Calculated properties

Q: What does GGA-PBEsol give for ZnMg5Se3Te3 in P3m1 (-1.5% biaxial strain in the (11-20) plane)?
A: The computed E_g^dir is 1.612 eV.

Q: What does HLE16 give for Sn2Li4Ba2SeS5Te2 in Cm?
A: The computed E_g^dir is 2.147 eV.

Q: What does mBJ give for Ta2O5 in Pbam (+2% uniaxial strain along [100], other dimensions held)?
A: The computed E_g^dir is 4.297 eV.
As measured, unstrained Ta2O5 (Amm2) has a band gap of 4.0 eV (powder, diffuse reflectance).

Q: What does r2SCAN0 give for CdZn3Te4 in I-42m?
A: The computed E_g^dir is 3.013 eV.

Q: What does PBE0 give for bismuthinite (Bi2S3)?
A: The computed E_g^dir is 2.735 eV.
When Bi2S3 (Pnma) is measured, the smallest direct gap is 1.7 eV (electrodeposited film).

Q: What does SCAN give for Au2RbAs in Cmcm?
A: The computed E_g^dir is 1.056 eV.

Task: estimate the r2SCAN+D3(BJ) result for C4H10N4Se2 in P-1 (at 4 GPa).
Answer: computed E_g^dir 3.036 eV

Q: What does DFT-LDA give for Ag2SiSe3 in Cc (at 6 GPa)?
A: The computed E_g^dir is 1.269 eV.

Task: estimate the HSE06+D3 result for C6F4I2 in P21/c (+1% biaxial strain in the (001) plane).
Answer: computed E_g^dir 4.006 eV

Task: estimate the HSE06+D3 result for C2N4O4S3 in C2/c.
Answer: computed E_g^dir 2.812 eV

Q: What does HSE give for Zn3Hg2MgTe6 in P3m1 (-2.4% biaxial strain in the (10-10) plane)?
A: The computed E_g^dir is 1.142 eV, the reciprocal of the direction-averaged inverse hole effective mass is 0.256 m_e, the elastic strain energy is 9.027 meV atom⁻¹ and the average of the two in-plane principal stresses (tension taken as positive) is -1.863 GPa.

Q: What does HSEsol give for Ga2Zn3CdAg2S8 in P1?
A: The computed E_g^dir is 2.549 eV.

Task: estimate the HSE result for Al5Ga2Sb7 in R3m (+2% biaxial strain in the (0001) plane).
Answer: computed E_g^dir 0.847 eV

Q: What does GW (G0W0 from HSE06) give for β-acetonitrile (C2H3N) in Cmc21 (at 4 GPa)?
A: The computed E_g^dir is 10.39 eV.

Task: estimate the GGA-PBEsol result for Cu2KCsC4 in P4/mmm (+1.5% biaxial strain in the (001) plane, other dimensions held).
Answer: computed E_g^dir 1.769 eV

Q: What does ωB97X give for Cd2BaCs2S4 in C2/m?
A: The computed E_g^dir is 7.321 eV.

Q: What does r²SCAN give for cristobalite-type GeO2 in P41212 (+2.4% biaxial strain in the (100) plane)?
A: The computed E_g^dir is 4.084 eV.
As measured, unstrained GeO2 (rutile, P42/mnm) has a band gap of 4.68 eV (10 K, optical absorption).

Task: estimate the r2SCAN+rVV10 result for PbFBr in Cmcm (started as Cmcm).
Answer: computed E_g^dir 3.332 eV

Q: What does r2SCAN+D3(BJ) give for C13H10N4O5 in C2 (-3% biaxial strain in the (010) plane)?
A: The computed E_g^dir is 2.062 eV.

Task: estimate the HSE03 result for GaBP2 in P3m1.
Answer: computed E_g^dir 1.031 eV

Q: What does SCAN+rVV10 give for Sn2Ir2SeS in Pc (-1.2% biaxial strain in the (010) plane)?
A: The computed E_g^dir is 0.991 eV.

Q: What does QSGW give for GeSiO4 in Cmmm (on the lattice of SnSiO4)?
A: The computed E_g^dir is 4.821 eV.

Q: What does GW (G0W0 from PBEsol) give for C7H6As2 in P21 (on the lattice of C7H6P2)?
A: The computed E_g^dir is 3.478 eV.

Q: What does HSE give for TaNa3S4 in I-42m?
A: The computed E_g^dir is 4.033 eV and the reciprocal of the direction-averaged inverse hole effective mass is 3.152 m_e.